{"compound": "InAlPAs", "space_group": "Pmm2", "system": "+1.5% biaxial strain in the (001) plane", "method": "GGA-PBE", "average volume per atom [Å3/atom]": 25}
{"compound": "BaTiO3", "space_group": "Amm2", "system": "+1.2% biaxial strain in the (100) plane", "method": "SevenNet-l3i5 (machine-learned potential)", "average volume per atom [Å3/atom]": 14, "measured": "unstrained BaTiO3 (Amm2): volume = 12.85 Å³/atom (diffraction)"}
{"compound": "CdLiH2", "space_group": "P4/mmm", "system": "at 2.5 GPa", "method": "SevenNet-l3i5 (machine-learned potential)", "average volume per atom [Å3/atom]": 11}
{"compound": "Pt2GeSi", "space_group": "Pmc21", "system": "-2% biaxial strain in the (001) plane", "method": "MACE-MPA-0 (machine-learned potential)", "average volume per atom [Å3/atom]": 16}
{"compound": "vacancy-ordered double perovskite Cs2SnCl6", "space_group": "Fm-3m", "method": "PET-OMat-S (machine-learned potential)", "average volume per atom [Å3/atom]": 35, "measured": "volume = 30.77 Å³/atom (diffraction)"}
{"compound": "ZrOS", "space_group": "F-43m", "method": "GGA-PBE", "average volume per atom [Å3/atom]": 16, "measured": "ZrOS (P213): volume = 15.40 Å³/atom (diffraction)"}
{"compound": "AlGaNP", "space_group": "P3m1", "method": "PET-MAD-S 1.6 (machine-learned potential)", "average volume per atom [Å3/atom]": 15}
{"compound": "NbTiN2", "space_group": "P-6m2", "method": "GGA-PBE", "average volume per atom [Å3/atom]": 10}
{"compound": "CdPbSSe", "space_group": "P3m1", "method": "GGA-PBEsol", "average volume per atom [Å3/atom]": 32}
{"compound": "Ag6GeCrS8", "space_group": "Pm", "system": "biaxially strained by -2% in the (010) plane", "method": "GGA-PBEsol", "average volume per atom [Å3/atom]": 21}
{"compound": "SnCdSiGeO7", "space_group": "P1", "system": "[010] axis strained uniaxially by -1.2%", "method": "PET-OMAD-S (machine-learned potential)", "average volume per atom [Å3/atom]": 12}
{"compound": "CsCl-type CdSc", "method": "rev-vdW-DF2", "average volume per atom [Å3/atom]": 22}
{"compound": "Ni2MnGe2", "space_group": "Cmcm", "system": "biaxially strained by -2% in the (100) plane", "method": "PET-MAD-S 1.6 (machine-learned potential)", "average volume per atom [Å3/atom]": 13}
{"compound": "In8P7As", "space_group": "Cm", "system": "biaxially strained by -2% in the (010) plane", "method": "GGA-PBE", "average volume per atom [Å3/atom]": 26}
{"compound": "AlWNb", "space_group": "Imm2", "system": "at 16 GPa", "method": "PET-OMat-S (machine-learned potential)", "average volume per atom [Å3/atom]": 15}
{"compound": "L10 NiCu", "system": "[100] axis strained uniaxially by +3%", "method": "PET-MAD-S 1.6 (machine-learned potential)", "average volume per atom [Å3/atom]": 11}